When VPd3 (Pm-3m) (-1% biaxial strain in the (001) plane) is calculated with AM05, the volume per atom is 13.9 A^3/atom. In the lab, unstrained VPd3 (I4/mmm) shows a volume of 14.34 Å³/atom (diffraction).

We ran rVV10 on Nb2WReS8 (Pm) and found that its volume per atom is 19.1 A^3/atom.

When Hf3TiFe4 (P4/mmm) is calculated with DFT-PBEsol, the volume per atom is 14.2 A^3/atom.

We ran r2SCAN+D3(BJ) on orthorhombic CuC4P3 (Ima2) and found that its volume per atom is 17.7 A^3/atom.